Computed values

Crystal	Symmetry	Case	Functional	Result	measured
TiTe3	P21/m	+3% uniaxial strain along [100]	optB88-vdW	near-Fermi-level density of states (DOS, window half-width ≈ 0.2 eV) 0.369 states/eV per atom	-
Mg₃Ag₅	C2/m, monoclinic	at the lattice parameters of Ag₅Ga₃	PBEsol	near-Fermi-level density of states (DOS, window half-width ≈ 0.2 eV) 0.280 states/eV per atom	-
CuCo₃TaTi	R3m, rhombohedral	-	LDA	near-Fermi-level density of states (DOS, window half-width ≈ 0.2 eV) 1.268 states/eV per atom	-
MnP-type MoAs	Pnma	+6.75% shear strain between [001] and [010]	r2SCAN	near-Fermi-level density of states (DOS, window half-width ≈ 0.2 eV) 0.541 states/eV per atom; ΔE vs. the undeformed cell 14.87 meV/atom; shear stress 4.256 GPa	-
Al₂Np	Fd3̄m, cubic	-	HSEsol	near-Fermi-level density of states (DOS, window half-width ≈ 0.2 eV) 0.417 states/eV per atom; spin polarization near the Fermi level 6.91 %; largest atomic spin magnetic moment 3.861 Bohr magnetons	ordered moment = 1.5 μB (polycrystal, for Np, neutron diffraction)
HgCs	P1̄, triclinic	-	HSE06	near-Fermi-level density of states (DOS, window half-width ≈ 0.2 eV) 0.591 states/eV per atom; G_VRH 2.32 GPa; E_VRH 6.08 GPa; ν_VRH 0.311; polycrystalline longitudinal sound velocity 1.271 km/s; transverse elastic wave velocity in the polycrystal 0.665 km/s	-
Sn₃CuRh	I4mm, tetragonal	-	PBEsol	near-Fermi-level density of states (DOS, window half-width ≈ 0.2 eV) 0.583 states/eV per atom	-
Cu₃AgRh₂	P4/mmm, tetragonal	-	r2SCAN+rVV10	near-Fermi-level density of states (DOS, window half-width ≈ 0.2 eV) 0.800 states/eV per atom; spin polarization near the Fermi level -46.32 %; largest atomic spin magnetic moment 0.723 Bohr magnetons	-
Pt5InGe	P4/mmm	-	HSE06	near-Fermi-level density of states (DOS, window half-width ≈ 0.2 eV) 0.339 states/eV per atom; G_VRH 74.54 GPa; E_VRH 200.2 GPa; elastic stiffness constant C11 287.1 GPa; elastic stiffness constant C12 192.2 GPa; elastic stiffness constant C13 165.6 GPa	-
Ir₄ErMg	F4̄3m, cubic	-	r2SCAN	near-Fermi-level density of states (DOS, window half-width ≈ 0.2 eV) 0.890 states/eV per atom; spin polarization near the Fermi level -4.62 %; largest atomic spin magnetic moment 2.877 Bohr magnetons	-
AlGa₃NSb₃	R3m, rhombohedral	-	HSE06	near-Fermi-level density of states (DOS, window half-width ≈ 0.2 eV) 0.118 states/eV per atom	-
Fe₃NiO₆	Cmmm, orthorhombic	-1.5% uniaxial strain parallel to [001]	MS0	near-Fermi-level density of states (DOS, window half-width ≈ 0.2 eV) 0.163 states/eV per atom; spin polarization near the Fermi level -22.23 %; largest atomic spin magnetic moment 4.016 Bohr magnetons	-
Pd₃Se₄	C2/m, monoclinic	-1.5% uniaxial strain parallel to [100]	HSE06	near-Fermi-level density of states (DOS, window half-width ≈ 0.2 eV) 0.344 states/eV per atom	-
HgCdSe₂	P4/mmm, tetragonal	at the lattice parameters of CdHgS₂	LDA	near-Fermi-level density of states (DOS, window half-width ≈ 0.2 eV) 0.282 states/eV per atom; average Fermi velocity 7.939 10⁵ m/s; G_VRH 42.88 GPa; E_VRH 117.2 GPa; elastic stiffness constant C11 202.1 GPa; elastic stiffness constant C12 156.2 GPa	-
Fe₂Hf	Fd3̄m, cubic	tetrahedral spin order	r2SCAN	near-Fermi-level density of states (DOS, window half-width ≈ 0.2 eV) 0.804 states/eV per atom; largest atomic spin magnetic moment 2.179 Bohr magnetons	-
Mg3YLu2Co2Au	Amm2	-	r2SCAN	near-Fermi-level density of states (DOS, window half-width ≈ 0.2 eV) 0.741 states/eV per atom	-